Within MS-B86bl, InBY4Sb6 in Cm (remark: doubtful: it includes the strain energy of another functional's geometry) is found to have an E_form of -0.3 eV per atom.
Within DFT-HSE06, AlB2-type niobium diboride (under biaxial strain of +1.6% in the (10-10) plane, other dimensions fixed) is found to have a calculated energy band gap of 0.0 eV. As measured, unstrained NbB2 (P6/mmm) has a band gap of 0 eV (a metal, no gap).
monoclinic Rb2ZrCl2Br4 in C2/m (-1% [010] uniaxial strain) was studied in DFT (LDA), where its calculated smallest direct gap equals 2.745 eV.
tetragonal Hf4ZnGa in I422 was studied in DFT-PBEsol, where its incompressibility equals 121 GPa.